First-principles data

Au8Zn2Mg (C2/m), on the lattice of Au8Zn2Ga; HSE06; computed band-gap energy: 0.00 eV
stannite CdCu2S4Sn, uniaxial [110] strain of +1%, laterally clamped; SCAN0; computed band-gap energy: 1.99 eV; vs measured: unstrained CdCu2S4Sn (I-42m): band gap = 1.41 eV
Ge3H3O6Y (R3m, No. 160); B3LYP; computed band-gap energy: 3.67 eV
ordered ZnSe0.5S0.5 (Pmc21, No. 26); GW (G0W0 from PBEsol); computed band-gap energy: 2.66 eV
beta-brass (CuZn), +1.5% biaxial strain parallel to (111), zero out-of-plane strain; WC; computed band-gap energy: 0.00 eV; vs measured: unstrained CuZn (Pm-3m): band gap = 0 eV (metallic, no gap)
NiRu (Pm-3m, No. 221), using the NiCu cell parameters; HSE06; computed band-gap energy: 0.00 eV
AsGa4NP2 (Pmm2, No. 25), using the Al4NP2As cell parameters; HSE06; computed band-gap energy: 1.08 eV
Ga4PtSr2Zn3 (P-4m2, No. 115); PBEsol; computed band-gap energy: 0.00 eV
Cd3MgS2Te2 (Pmm2, No. 25), +1.6% biaxial strain parallel to (100), zero out-of-plane strain; DD-RSH-CAM; computed band-gap energy: 1.81 eV
Cl4Hf2SeTe3 (Cm, No. 8), using the Hf2Te3SCl4 cell parameters; r²SCAN-L; computed band-gap energy: 0.59 eV
Ne (P63/mmc, No. 194), at 1.5 GPa; LDA+SOC; computed band-gap energy: 11.78 eV; vs measured: Ne (Fm-3m) at ambient pressure: band gap = 21.48 eV
Ca3Al3Sn2NbO14 (P321); DD-RSH-CAM; computed band-gap energy: 6.40 eV
GeMgP2 (Cm, No. 8); r2SCAN; computed band-gap energy: 0.00 eV; vs measured: GeMgP2 (sphalerite, F-43m): band gap = 2.0 eV
MgNi2Si2Sr (P-3m1, No. 164), using the SrMgPt2Si2 cell parameters; r2SCAN; computed band-gap energy: 0.00 eV
B3N4Sc (P-43m, No. 215); r²SCAN0; computed band-gap energy: 5.22 eV
Ba4Ga6O12S (I-43m, No. 217), using the Sr4Ga6O12S cell parameters; HSE06; computed band-gap energy: 3.71 eV